DFT results

Sn5Si3 [P3m1] | MACE-MPA-0 (machine-learned potential) | bulk elastic modulus 53 GPa
cubic BiO₂ | PBEsol | bulk elastic modulus 154 GPa
Cu₂O [Pn3̄m] | LDA | bulk elastic modulus 141 GPa; vs observed: bulk modulus 114.4 GPa (cubic cuprite-type)
wurtzite InP | PBE | bulk elastic modulus 60 GPa; vs observed: InP (zincblende, F-43m): bulk modulus 71.1 GPa (300 K, derived from measured elastic constants, ultrasonic wave velocity)
HfSiO4 [F-43m] | PBEsol | bulk elastic modulus 112 GPa
Zn₃PbSn₂P₆ [P4̄m2] | PBE | bulk elastic modulus 63 GPa
ordered ZnS₀.₂Te₀.₈ [R3m] | PET-OMat-S (machine-learned potential) | bulk elastic modulus 45 GPa
CsPbBrCl2 [P4/mmm] | PET-OMat-S (machine-learned potential) | bulk elastic modulus 21 GPa